Q: What does r2SCAN meta-GGA give for AlFe$_5$Ga$_2$ (#139)?
A: The density is 7.35 g/cm³, the formation energy ΔE$_{cp}$ relative to the most competing phases is 91 meV per atom, the atomisation energy per atom is 4.15 eV atom⁻¹ and the electronic DOS g(E$_F$) is 0.56 per eV per atom.

Task: estimate the r2SCAN meta-GGA result for a (111)-oriented FO$_4$Ti$_3$ surface (#12).
Answer: surface energy per unit area 0.8 J/m2

Q: What does r2SCAN+U give for Cu$_2$O$_7$Sr$_4$ (#12)?
A: The shear modulus is 53 GPa and the elastic modulus (E) is 137 GPa.

Task: estimate the r2SCAN meta-GGA result for Mn2Sc2O7 (Fd-3m).
Answer: largest site-resolved magnetic moment 2.54 μB, magnetic polarization J 0.64 T and magnetic energy difference ΔE = E$_{other}$ − E$_{FM}$ (lowest-energy other order) 1 meV per magnetic atom

Q: What does r2SCAN+rVV10 give for TlBaAg2Te4 (I4mm)?
A: The ΔH$_f$ is -0.7 eV atom⁻¹.

Task: estimate the r2SCAN, against HSE06's band edges result for Mn at an interstitial site in Ca$_3$MgO$_4$ (#65).
Answer: E$_C$ − E$_D$ 0.98 eV and distance of the deepest charge transition level from the closer band edge 2.21 eV

Q: What does r2SCAN meta-GGA give for GdCoGa2 (Cmcm)?
A: The shear modulus is 41 GPa and the elastic modulus (E) is 107 GPa.

Q: What does r2SCAN meta-GGA give for Ge$_2$Ru (#12)?
A: The particle elongation (Gibbs–Wulff construction) is 1.12, the Wulff shape flatness is 1.18, the Wulff area ratio A$_{hkl}$/A$_{total}$ for the dominant form is 17.3 %, the Wulff-averaged surface energy is 1.29 J/m2, the nanoparticle formation energy (size 5 nm) is -0.063 eV atom⁻¹ and the equilibrium morphology sphericity is 0.92.

Task: estimate the r2SCAN+rVV10 result for Ga$_2$Y (#191).
Answer: average volume per atom 21 Å³ per atom
When it is measured, the volume is 21.10 Å³/atom (diffraction).

Task: estimate the r2SCAN meta-GGA result for CsO$_2$Sb (#15).
Answer: density 4.94 g/cm³, formation energy ΔE$_{cp}$ relative to the most competing phases -37 meV per atom and atomisation energy per atom 3.84 eV atom⁻¹

Task: estimate the r2SCAN+D4 result for AlSSi (#166).
Answer: net magnetic moment μ 0.0 μB per atom

Q: What does r2SCAN+rVV10 give for ordered MgTe$_{0.75}$Se$_{0.25}$ (#115)?
A: The bulk modulus is 41 GPa.

Q: What does r2SCANh give for corundum-type indium(III) oxide?
A: The ΔH$_f$ is -1.8 eV atom⁻¹.
Experiment gives In2O3 (R-3c) a formation enthalpy of -925.92 kJ/mol (α, 298 K).

Task: estimate the r2SCAN+rVV10 result for a neutral Te vacancy in HgK$_2$SnTe$_4$ (#121) (Te-rich regime).
Answer: formation energy 1.2 eV

Q: What does r2SCAN meta-GGA give for N$_6$Si$_2$Sr$_5$ (#19)?
A: The density is 4.51 g/cm³, the formation energy ΔE$_{cp}$ relative to the most competing phases is 18 meV per atom and the atomisation energy per atom is 4.80 eV atom⁻¹.

Q: What does r2SCANh give for AgLi$_{16}$S$_{32}$Tl$_{15}$Zn$_{16}$ (#1)?
A: The net magnetic moment μ is 0.0 μB per atom.